When Y₆In₃O₂ [I4/mmm] ((001) plane strained biaxially by +1.6%) is calculated with DFT-r2SCAN, the out-of-plane strain normal to (001) is -1.369 %. We ran DFT-r2SCAN on Au₂AgCu₂Ga₂ [C2/m] and found that its mean atomic volume is 15.2 Å^3/atom. We ran r2SCAN+rVV10 on SnSeTe [C2/m] (lattice fixed to that of PtSeTe) and found that its DOS within ~0.2 eV of EF is 0.272 states/eV per atom, its Hill-averaged shear modulus GH is 20.38 GPa, its E_VRH is 57.81 GPa and its Poisson's ratio νH in the Hill approximation is 0.418. When YAgSe2 [C2/m] (-1.5% biaxial strain in the (100) plane) is calculated with DFT-r2SCAN, the calculated band gap is 1.99 eV. When silicon(IV) oxide [P6₂22] (-2.4% [0001] uniaxial strain) is calculated with DFT-r2SCAN, the mean atomic volume is 13.6 Å^3/atom. When unstrained SiO2 (P6222) is measured, the volume is 13.23 Å³/atom (diffraction). We ran AM05 on MgLi2SiTe4 [I-42m] (remark: doubtful) and found that its directionally averaged hole effective mass (harmonic mean) is 1.003 mₑ. We ran DFT-PBEsol on CrFe₅Si₂ [I4/mmm] (lattice fixed to that of CrFe₅Al₂) (remark: doubtful) and found that its magnetic moment is 0.43 μB/atom. We ran MACE-MPA-0 (machine-learned potential) on Ca₂ScBiO₆ [Fm3̄m] and found that its lowest ω_opt(Γ) (< 0 if imaginary) is -232.9 cm⁻¹. We ran DFT-HSE06 on Rb₄WO₅ [I4] (lattice fixed to that of Cs₄WO₅) and found that its average nearest-neighbor distance ⟨dNN⟩ is 2.224 angstrom and its avg. NN distance at the Rb site (5 neighbors) is 2.999 angstrom. We ran DFT-HSE06 on CaTiIrGa [F4̄3m] and found that its mean atomic volume is 16.5 Å^3/atom. When HgMg₃Se₂Te₂ [R3m] is calculated with DFT (LDA), the directionally averaged hole effective mass (harmonic mean) is 0.216 mₑ. When MnFe₃Co₂Ni₂ [Amm2] (at 15 GPa) is calculated with optPBE-vdW, the magnetic moment is 1.03 μB/atom.